Crystal  Symmetry  Case  Functional  Remark  Result  experiment
TiMo<sub>6</sub>  C2/m  -  r2SCAN meta-GGA  -  near-Fermi-level density of states (DOS, window half-width ≈ 0.4 eV) 0.519 states/eV per atom  -
Pd<sub>5</sub>AgZn<sub>4</sub>  P4/mmm  -  HSEsol  -  calculated E<sub>g</sub> 0.00 eV  -
HgGa<sub>2</sub>Se<sub>3</sub>Te  P1  Ag atom occupying a Hg lattice site, 1 out of 5  DFT (PBEsol)  doubtful  total spin magnetic moment of the cell 0.000 μB; maximum spin magnetic moment on a single atom 0.000 μB  -
TaCuAl<sub>6</sub>  P4/mmm  Zn atom occupying a Cu lattice site, 1 out of 4  HSE06 hybrid DFT  -  substitution energy 0.37 eV  -
Co  Fm-3m  -  r2SCAN meta-GGA  -  volume per atom 10.8 Å³ per atom  volume 11.13 Å³/atom (291 K, diffraction)
Fe7Ni  P4/mmm  -  WC  -  calculated E<sub>g</sub> 0.00 eV  -
PtNb2Te6  C2/m  sheet, 1 layer  r2SCAN meta-GGA  -  work function φ 4.74 eV  -
FeCo<sub>2</sub>PtNi<sub>4</sub>  P4mm  neutral missing Ni atom (next to 4 Co, 4 Ni and 4 Pt), periodic cell with 32 atoms  optPBE-vdW  -  near-Fermi-level density of states (DOS, window half-width ≈ 0.4 eV) 1.120 states/eV per atom; spin polarization near the Fermi level -51.91 %; total spin magnetic moment of the cell 35.37 μB; maximum spin magnetic moment on a single atom 2.733 μB  -